Simulation summary

compound & space group & case & functional & remark & result & measured \\
\hline
Lu2GaTe & R-3m & - & HISS & - & calculated band gap E_g 0.00 eV & - \\
tetragonal CHN & - & at 1.5 GPa & DFT-LDA & - & cell volume per atom 9.7 Å³ per atom & - \\
double perovskite Ba2LuNbO6 & - & - & BEEF-vdW & without LO-TO splitting & maximum zone-center phonon frequency (no LO-TO splitting) 769 cm-1 & - \\
SrMn2Sb2 & I4/mmm, No. 139 & at 0.5 GPa & HSE06 hybrid DFT & - & total magnetic moment per atom 0.00 Bohr magnetons per atom & - \\
K2TlPO4 & Imm2, No. 44 & - & AM05 & - & calculated band gap E_g 3.82 eV & - \\
Co3Ge2 & R-3m & - & r2SCAN meta-GGA & - & lattice parameter a 4.949 Å; c lattice constant 18.35 Å; ρ_calc 8.242 g/cm^3; average nearest-neighbor distance 2.415 Å & - \\
SnGe6Si & I-4, No. 82 & - & HSE06 hybrid DFT & - & calculated band gap E_g 0.66 eV & - \\
LuLiSSe & R-3m & - & r2SCAN meta-GGA & - & conduction-band effective mass 0.77 m0 & - \\
BSi2P & I-42d, No. 122 & uniaxial [100] strain of -1.2% & DFT-LDA & - & elastic strain energy 1.264 meV per atom; tension-positive uniaxial stress -2.216 GPa & - \\
Al2PAs & P-4m2 & +1.2% uniaxial strain along [001] & optPBE-vdW & - & cell volume per atom 22.4 Å³ per atom & - \\
ScRhZn4 & F-43m & - & DFT (PBEsol) & - & B_0 136 GPa & - \\
zinc-blende aluminum nitride & - & uniaxial [111] strain of +0.75% & r2SCAN meta-GGA & - & cell volume per atom 10.5 Å³ per atom & unstrained AlN (P63mc): volume 10.43 Å³/atom (diffraction) \\
CaGeO & P4/nmm, No. 129 & same cell size and shape as CaGeN & HSE06 hybrid DFT & - & density of states within about 0.2 eV of the Fermi energy 0.221 states/eV per atom & - \\
Pt2AuCu2 & C2/m, No. 12 & - & PET-OMat-S (machine-learned potential) & - & Hill shear modulus 43.41 GPa; Young's modulus (Voigt–Reuss–Hill average) 120.3 GPa; highest Gamma-point phonon wavenumber of the calculated cell 184.7 cm-1; ν_VRH 0.386; longitudinal acoustic velocity (polycrystalline average) 3.801 km s⁻¹; polycrystalline shear wave velocity 1.641 km s⁻¹ & - \\
Si3Ni2 & Immm, No. 71 & same cell size and shape as Al3Ni2 & r2SCAN+rVV10 & - & density of states within about 0.2 eV of the Fermi energy 0.490 states/eV per atom & - \\
AlRh2Si & P4/mmm, No. 123 & - & DFT (PBEsol) & without LO-TO splitting & maximum zone-center phonon frequency (no LO-TO splitting) 403 cm-1 & - \\
Ca2AlGaTa2O10 & C2 & - & r2SCAN meta-GGA & - & directionally averaged hole effective mass (harmonic mean) 2.425 m0; highest Gamma-point phonon wavenumber of the calculated cell 927.9 cm-1 & - \\
LaCoAs & I4_1md, No. 109 & same cell size and shape as LaRhAs & r2SCAN meta-GGA & - & total magnetic moment per atom 0.34 Bohr magnetons per atom & - \\
NbWTe4 & P2/m, No. 10 & - & PET-OMAD-S (machine-learned potential) & doubtful: it includes the strain energy of another functional's geometry & heat of formation -0.13 eV/atom & - \\
PbHg3S4 & I-42m, No. 121 & - & revTPSS & doubtful: it includes the strain energy of another functional's geometry & heat of formation -0.12 eV/atom & - \\
LuZnGa3 & I4mm, No. 107 & - & DFT (PBEsol) & - & calculated band gap E_g 0.00 eV & - \\
GeSnS3Te & P3m1, No. 156 & (0001) biaxial strain, ε = -1% & rVV10 & - & cell volume per atom 23.8 Å³ per atom & - \\
MgCdSTe & R3m, No. 160 & - & DFT (PBEsol) & - & Hill shear modulus 14.95 GPa; Young's modulus (Voigt–Reuss–Hill average) 40.41 GPa; elastic stiffness c11 72.11 GPa; elastic stiffness c12 35.20 GPa; elastic stiffness c13 30.05 GPa & - \\
Mg2Sn3O8 & C2/m, No. 12 & - & r2SCAN meta-GGA & - & highest Gamma-point phonon wavenumber of the calculated cell 683.5 cm-1 & - \\